DFT results

## CuSiC [No. 216]
PBEsol results
density: 4.914 g/cm³
mean distance to the nearest neighbour: 2.249 Å
lattice constant a: 5.194 Å
mean distance from the Cu site to its 8 nearest neighbours: 2.249 Å

## LaAuSn [No. 186]
PBEsol results
density: 9.981 g/cm³
mean distance to the nearest neighbour: 2.920 Å
lattice constant a: 4.750 Å
lattice constant c: 7.740 Å
mean distance from the La site to its 14 nearest neighbours: 3.440 Å
measured: a = 4.738, c = 7.863 Å (LiGaGe-type hexagonal, single crystal, 296 K, single-crystal XRD)

## InGa2AlAs4 [R3m]
r2SCAN results
density: 4.986 g/cm³
mean distance to the nearest neighbour: 2.480 Å
lattice constant a: 4.085 Å
lattice constant c: 80.33 Å
mean distance from the As site to its 4 nearest neighbours: 2.506 Å

## InSbSe2Te [No. 160]
PBE+D3(BJ) results
density: 6.326 g/cm³
mean distance to the nearest neighbour: 2.822 Å
lattice constant a: 4.111 Å
lattice constant c: 28.09 Å
mean distance from the In site to its 6 nearest neighbours: 2.900 Å

## double perovskite Ba2ScNbO6 [No. 225]
PBEsol results
density: 6.146 g/cm³
mean distance to the nearest neighbour: 2.184 Å
lattice constant a: 8.191 Å
mean distance from the Sc site to its 6 nearest neighbours: 2.104 Å
measured: a = 8.234 Å (X-ray powder diffraction)

## CoNi3Cu8 [Pm-3m], -2.4% biaxial strain in the (110) plane
PBE results
density: 7.512 g/cm³
mean distance to the nearest neighbour: 2.355 Å
shortest distance from Co to its first shell of neighbours: 2.366 Å
longest distance from Co to its first shell of neighbours: 2.399 Å
strain normal to the (110) plane: 3.445 %

## KNaH2Te2 [No. 6]
PBE results
density: 3.044 g/cm³
mean distance to the nearest neighbour: 2.159 Å
lattice constant a: 4.668 Å
lattice constant b: 5.419 Å
lattice constant c: 7.024 Å
β of the conventional cell: 101.3 °

## GaSb [No. 205]
PBEsol results
density: 6.118 g/cm³
mean distance to the nearest neighbour: 2.642 Å
lattice constant a: 7.464 Å
mean distance from the Sb site to its 4 nearest neighbours: 2.676 Å
measured: GaSb (F-43m): density = 5.6137 g/cm³ (single crystal, 298 K)

## ordered SnS1.5Se0.5 [No. 10]
PBE+D3(BJ) results
density: 4.924 g/cm³
mean distance to the nearest neighbour: 2.603 Å
lattice constant a: 6.412 Å
lattice constant b: 3.708 Å
lattice constant c: 11.70 Å
β of the conventional cell: 90.28 °

## rock-salt BaSe [No. 225]
PBE results
density: 4.809 g/cm³
mean distance to the nearest neighbour: 3.342 Å
lattice constant a: 6.685 Å
mean distance from the Se site to its 6 nearest neighbours: 3.342 Å
measured: density = 5.02 g/cm³ (B1), a = 6.6 Å

## AlPS4 [No. 82]
r2SCAN results
density: 2.272 g/cm³
mean distance to the nearest neighbour: 2.085 Å
lattice constant a: 5.590 Å
lattice constant c: 8.709 Å
mean distance from the Al site to its 4 nearest neighbours: 2.270 Å

## RhCuAl4 [No. 123]
PBEsol results
density: 4.644 g/cm³
mean distance to the nearest neighbour: 2.521 Å
lattice constant a: 4.246 Å
lattice constant c: 5.441 Å
mean distance from the Rh site to its 10 nearest neighbours: 2.561 Å

## alpha-BeI2 [No. 72]
r2SCAN+D3(BJ) results
density: 4.220 g/cm³
mean distance to the nearest neighbour: 2.421 Å
lattice constant a: 6.027 Å
lattice constant b: 11.39 Å
lattice constant c: 6.025 Å
mean distance from the I site to its 2 nearest neighbours: 2.421 Å
measured: density = 4.325 g/cm³ (orthorhombic, 298 K), a = 6.025, b = 11.316, c = 6.035 Å (diffraction, on the paper's own axes)

## ordered Ge0.5Si0.5O2 [No. 5]
PBE results
density: 2.798 g/cm³
mean distance to the nearest neighbour: 1.683 Å
lattice constant a: 9.009 Å
lattice constant b: 5.108 Å
lattice constant c: 8.497 Å
β of the conventional cell: 90.96 °

## Zr4CN3 [Pm-3m], -1.5% biaxial strain in the (001) plane
PBEsol results
density: 7.404 g/cm³
mean distance to the nearest neighbour: 2.257 Å
shortest distance from N to its first shell of neighbours: 2.257 Å
longest distance from N to its first shell of neighbours: 2.305 Å
strain normal to the (001) plane: 0.560 %

## MnNi2Cu [No. 65]
LDA results
remark: not the ground state
density: 9.362 g/cm³
mean distance to the nearest neighbour: 2.447 Å
lattice constant a: 4.987 Å
lattice constant b: 6.846 Å
lattice constant c: 2.451 Å
mean distance from the Mn site to its 12 nearest neighbours: 2.455 Å